Task: estimate the r2SCAN+U result for LiMo3O4(PO4)3 in P-1, triclinic.
Answer: electron effective mass at 5° from the a axis 3.2 mₑ and conduction-band effective mass 7° off the ac-plane normal 21 mₑ

Task: estimate the r2SCAN result for LaCuZn in Pnma, orthorhombic.
Answer: nearest-neighbour bond length d(Cu–Zn) 2.62 angstrom and nearest-neighbour bond length d(La–Cu) 3.00 angstrom

Task: estimate the r2SCAN shifted to the HSE06 gap result for Rb2Co3S4 in Ibam.
Answer: long-wavelength refractive index 2.26, clamped-ion dielectric permittivity ε(∞) 5.11, n(589 nm) 2.47, zero-frequency electronic birefringence Δn(0) 0.329, birefringence Δn at 589 nm 0.523 and Abbe value 5.1

Task: estimate the r2SCAN+rVV10 result for Ba3SrSb3 in P2_13, cubic.
Answer: enthalpy of formation -1.26 eV atom⁻¹

Task: estimate the r2SCAN result for CeScSi in I4/mmm, tetragonal.
Answer: Ce magnetic moment 1.21 μ_B, Sc magnetic moment 0.26 μ_B and Si magnetic moment -0.06 μ_B
In experiments on CeScSi (P-1), the ordered moment is 1.51 μB (for Ce, 1.5 K, neutron powder diffraction).

Task: estimate the r2SCAN result for RbPb2Ta3O10 in P4/mmm, tetragonal.
Answer: me* 0.46 mₑ

Task: estimate the r2SCAN result for LaCoNiH6 in P-6m2, hexagonal.
Answer: nearest-neighbour bond length d(Co–H) 1.64 angstrom, nearest-neighbour bond length d(Ni–H) 1.65 angstrom and nearest-neighbour bond length d(La–H) 2.52 angstrom

Task: estimate the r2SCAN+rVV10 result for CeYTe6 in Amm2, orthorhombic.
Answer: plasma energy ħω_p 5.33 eV, √⟨v_F²⟩ 9.49 ×10⁵ m/s, ρλ 21.3 ×10⁻¹⁶ Ω m², smallest intraband plasma frequency 0.46 eV, highest plasma frequency ωp in any direction 6.56 eV and ρλ along the most favorable axis 14.1 ×10⁻¹⁶ Ω m²

Q: What does r2SCAN give for Ni2SnBi in Pmmn, orthorhombic?
A: The bare conduction-electron plasma energy Ep is 5.47 eV, the minimum unscreened plasma energy over polarizations is 4.47 eV, the first (lowest) plasmon energy is 15.42 eV, the −Re(ε)/Im(ε) at a wavelength of 633 nm is 0.36, the solar absorptance of an opaque sample is 35 % and the daylight transmission at 10 nm thickness is 28 %.

Q: What does r2SCAN give for Mg3Ni2Pd in P4/mmm, tetragonal?
A: The Ni magnetic moment is 0.33 μ_B.

Task: estimate the r2SCAN result for Zr6AlSn in P4/mmm, tetragonal.
Answer: plasma energy ħω_p 3.02 eV, √⟨v_F²⟩ 3.04 ×10⁵ m/s, ρλ 18.3 ×10⁻¹⁶ Ω m², smallest intraband plasma frequency 2.88 eV, highest plasma frequency ωp in any direction 3.10 eV and ρλ along the most favorable axis 17.8 ×10⁻¹⁶ Ω m²

Q: What does r2SCAN+rVV10 give for Ba2CaUS6 in P21/c?
A: The mean atomic volume is 27.2 Å³ per atom.

Task: estimate the r2SCAN result for SrP6N12H4 in Fmm2.
Answer: K/G 1.54, longitudinal elastic wave velocity (vl) 7.94 km s⁻¹, transverse sound velocity 4.68 km s⁻¹, Debye-averaged speed of sound 5.19 km s⁻¹, Debye temperature 700 K and minimum lattice thermal conductivity κ_min 2.0 W/(m K)

Q: What does r2SCAN give for Ti2NbV in F-43m, cubic?
A: The Nb magnetic moment is 0.33 μ_B and the V magnetic moment is -2.01 μ_B.

Task: estimate the r2SCAN result for LiVO2F2 in P2_1/c, monoclinic.
Answer: mean Li Bader volume 3.1 Å3, mean V Bader volume 6.4 Å3, mean O Bader volume 12.9 Å3 and mean F Bader volume 13.3 Å3

Task: estimate the r2SCAN result for Ga4Al3 in P6_3/m, hexagonal.
Answer: Bader partial charge averaged over Ga sites -0.39 e and Bader partial charge averaged over Al sites 0.52 e